Calculations on Ag1 Cl7 Pb2 Rb1 [I-4m2, no. 119] with r2SCAN+rVV10 yield a cell volume per atom of 29.3 A^3/atom.

With r2SCAN, we obtain for Co1 Ir5 Sc6 [Cmmm, no. 65] a cell volume per atom of 16.4 A^3/atom.

Calculations on Ag1 Ga12 Y4 [Im-3m, no. 229] with r2SCAN yield a cell volume per atom of 19.0 A^3/atom.

With r2SCAN, we obtain for Ge2 In1 Mg1 Y1 [P3m1, no. 156] a cell volume per atom of 23.4 A^3/atom.

Calculations on Ca1 Cl6 Mg1 Sr1 [P-31c, no. 163] with r2SCAN+rVV10 yield a cell volume per atom of 26.8 A^3/atom.

With r2SCAN+rVV10, we obtain for rubidium lead iodide [Pnma, no. 62] a cell volume per atom of 42.3 A^3/atom.

With r2SCAN+rVV10, we obtain for Rb3Tl2AgBr6 [C2/m] a cell volume per atom of 35.3 A^3/atom.

With r2SCAN, we obtain for Co2 In1 Sc1 [Pmma, no. 51] a cell volume per atom of 16.6 A^3/atom.

With r2SCAN, we obtain for Hg1 O3 Rb1 Y1 [P21/m, no. 11] a cell volume per atom of 19.4 A^3/atom.

With r2SCAN, we obtain for Mn1 Pt6 W1 [P4/mmm, no. 123] a cell volume per atom of 15.2 A^3/atom.

Calculations on As1 Mg2 Pt3 [R-3m, no. 166] with r2SCAN yield a cell volume per atom of 16.8 A^3/atom.

Calculations on C14H10Ag2N2O9 [C2/c, no. 15] with r2SCAN+rVV10 yield a cell volume per atom of 10.0 A^3/atom.

Calculations on Sr5ZrTi4O15 [P4/mmm] with r2SCAN yield a cell volume per atom of 12.4 A^3/atom.

Calculations on Sr2Fe2Ge2N [C2/m] with r2SCAN yield a cell volume per atom of 19.6 A^3/atom.

With r2SCAN, we obtain for Al1 Nb1 Ta6 [Cmmm, no. 65] a cell volume per atom of 17.7 A^3/atom.

When C7H5BrN2S (P-1) is measured, the volume is 12.48 Å³/atom (291 K, diffraction). With r2SCAN+rVV10, we obtain for C7H5BrN2S [P-1] a cell volume per atom of 12.3 A^3/atom.

Calculations on Co3 Mn1 Pt12 [P4/mmm, no. 123] with r2SCAN yield a cell volume per atom of 14.6 A^3/atom.

Calculations on C26H22Ag2F14O4S2 [P-1, no. 2] with r2SCAN+rVV10 yield a cell volume per atom of 10.6 A^3/atom.

With r2SCAN, we obtain for Mo1 Nb4 V1 [P-3m1, no. 164] a cell volume per atom of 16.9 A^3/atom.

With r2SCAN+U, we obtain for iron(III) tantalate [Pbcn, no. 60] a cell volume per atom of 11.1 A^3/atom.

Calculations on B4 H16 Np1 [P42/nmc, no. 137] with r2SCAN+rVV10 yield a cell volume per atom of 9.9 A^3/atom.

With r2SCAN+rVV10, we obtain for Au2 Bi5 Sr4 [P2/m, no. 10] a cell volume per atom of 31.1 A^3/atom.

With r2SCAN, we obtain for Fe3 Si5 Yb2 [P4/mnc, no. 128] a cell volume per atom of 14.4 A^3/atom.

With r2SCAN+rVV10, we obtain for GaPBr [R-3m] a cell volume per atom of 24.8 A^3/atom.